DFT results

| Compound | Space group | Case | Functional | Theoretical bandgap energy [eV] | experiment |
|---|---|---|---|---|---|
| K6ZnS4 | P63mc | +1.5% uniaxial strain along [11-20], other dimensions held | HSE06@PBE | 3.0 | - |
| alpha-cristobalite SiO$_2$ | P4$_1$2$_1$2, no. 92 | at 6 GPa | GW (G0W0 from PBEsol) | 9.0 | SiO2 (amorphous, fused silica) at ambient pressure: band gap 9.0 eV (298 K) |
| NbMo$_3$N$_4$ | P2/m, no. 10 | using the HfMo$_3$N$_4$ cell parameters | WC | 0.0 | - |
| ordered GeZr$_{0.5}$Ti$_{0.5}$O$_3$ | I4mm, no. 107 | at 5 GPa | DFT-PBEsol | 1.4 | - |
| Sb2As2Se3Te3 | Pm | - | HSE06@PBE | 0.4 | - |
| Ta$_3$N$_5$ | Imm2, no. 44 | -3% biaxial strain parallel to (001) | DFT (LDA) | 1.0 | - |
| CdTe | - | uniaxial strain ε = +0.5% along [111] | DFT-PBEsol | 0.6 | unstrained CdTe (F-43m): band gap 1.45 eV (298 K) |
| K$_2$SnBr$_6$ | Fm$\bar{3}$m, no. 225 | at 2 GPa | HSE06@PBE | 1.7 | - |
| CrTaTe4 | Cmmm | - | hybrid DFT (HSE06) | 0.0 | - |
| HfMoSeTe$_3$ | P3m1, no. 156 | (0001) biaxial strain, ε$_∥$ = +2%, ε$_⊥$ = 0 | rev-vdW-DF2 | 0.0 | - |
| KYS2 | R-3m | - | HSE06@PBE | 3.4 | KYS2 (R-3m): band gap 4.01 eV (doped, band edge in photoluminescence excitation) |
| BaS | P6$_3$/mmc, no. 194 | uniaxial strain ε = +2.4% along [1$\bar{1}$00] | HSE06@PBE | 3.3 | unstrained BaS (NaCl type, Fm-3m): band gap 3.81 eV (single crystal, 2 K, indirect, X conduction band to Γ valence band) |
| SnGe$_4$Si | Imm2, no. 44 | - | DFT-PBE | 0.0 | - |
| β-Y$_2$Si$_2$O$_7$ | - | uniaxial strain ε = -0.5% along [001] | hybrid DFT (HSE06) | 6.5 | - |
| HfVO$_4$ | P$\bar{4}$m2, no. 115 | - | LDA+U | 0.6 | - |
| 3R-ScCuO$_2$ | - | under +1.5% shear between [11$\bar{2}$0] and [1$\bar{1}$00] | HSE06+D3(BJ)-ATM | 3.6 | unstrained ScCuO2 (3-layer polytype, R-3m): optical gap 3.88 eV (powder, UV-vis absorption spectra) |